{"compound": "Ba2EuCaMg2", "space_group": "I4/mmm", "method": "HSE", "remark": "not the ground state", "formation energy [eV/atom]": -0.04}
{"compound": "Rb2SCl6", "space_group": "Fm-3m", "method": "r²SCAN", "cell volume per atom [Å³/atom]": 27.4}
{"compound": "ZrSn2O6", "space_group": "P-31m", "method": "SevenNet-l3i5 (machine-learned potential)", "shear modulus (VRH average) [GPa]": 83.70, "VRH-averaged elastic modulus E [GPa]": 217.6, "elastic constant C11 [GPa]": 311.4, "elastic constant C12 [GPa]": 150.1, "elastic constant C13 [GPa]": 136.2, "elastic constant C33 [GPa]": 206.3}
{"compound": "Ag2Ga2S3Te", "space_group": "C2", "system": "-1.5% (001) biaxial strain", "method": "GGA-PBEsol", "remark": "without LO-TO splitting", "highest optical phonon frequency at Γ [cm-1]": 346}
{"compound": "Lu2Mn3NiGa4", "space_group": "C222", "method": "HSE", "remark": "not the ground state; doubtful; without LO-TO splitting", "highest optical phonon frequency at Γ [cm-1]": 276}
{"compound": "Mg2LaTaSe6", "space_group": "R-3", "method": "GGA-PBEsol", "incompressibility [GPa]": 52}
{"compound": "ZrNbP", "space_group": "I4/mmm", "method": "r²SCAN", "cell volume per atom [Å³/atom]": 17.3, "observed": "ZrNbP (Pnma): volume = 17.08 Å³/atom (diffraction)"}
{"compound": "VNi2Ga", "space_group": "Fm-3m", "method": "GGA-PBEsol", "density of states within about 0.2 eV of the Fermi energy [states/eV per atom]": 0.908, "average Fermi velocity [10⁵ m/s]": 2.276}